Benchmark for C8H3B2Br4MnO3 (P-1)

Volume. Calculations give 16.52 Å³/atom with r²SCAN+rVV10. Experiment gives 17.44 Å³/atom (173 K, diffraction).